Computed values

PdAgO2 (Pmmm), biaxial ε∥ = +1%, (001) plane
functional: LAK
volume: 14.6 Å^3/atom

Hg2Zn2SeTe3 (P-4m2)
functional: PBEsol
volume: 29.6 Å^3/atom

Ba2Ag2S2Se (C2/m)
functional: PET-OMat-S (machine-learned potential)
volume: 29.4 Å^3/atom

IrPS (P213), +2.4% uniaxial strain along [001]
functional: SevenNet-0 (machine-learned potential)
volume: 15.5 Å^3/atom

MnSi (manganese monosilicide) (Pm-3m)
functional: MS-PBEl
volume: 10.6 Å^3/atom
measured: MnSi (P213): volume 11.82 Å³/atom (diffraction)

Si3C (R3m), P = 10 GPa
functional: vdW-DF2
volume: 14.5 Å^3/atom

Al5C3N (P63mc), biaxial ε∥ = -2%, (0001) plane
functional: PBEsol
volume: 10.9 Å^3/atom
measured: unstrained Al5C3N (P63mc): volume 11.22 Å³/atom (diffraction)

Hf3Zn (P4/mmm)
functional: PBEsol
volume: 19.6 Å^3/atom

Ba4N2HI (R-3m)
functional: HSE06
volume: 27.8 Å^3/atom

Ca2VO3 (Immm)
functional: HSE06
volume: 12.3 Å^3/atom

Ca3Ru2Au (P4/mmm)
functional: MACE-MPA-0 (machine-learned potential)
volume: 22.0 Å^3/atom

V2Al (I4/mmm)
functional: r2SCAN
volume: 14.0 Å^3/atom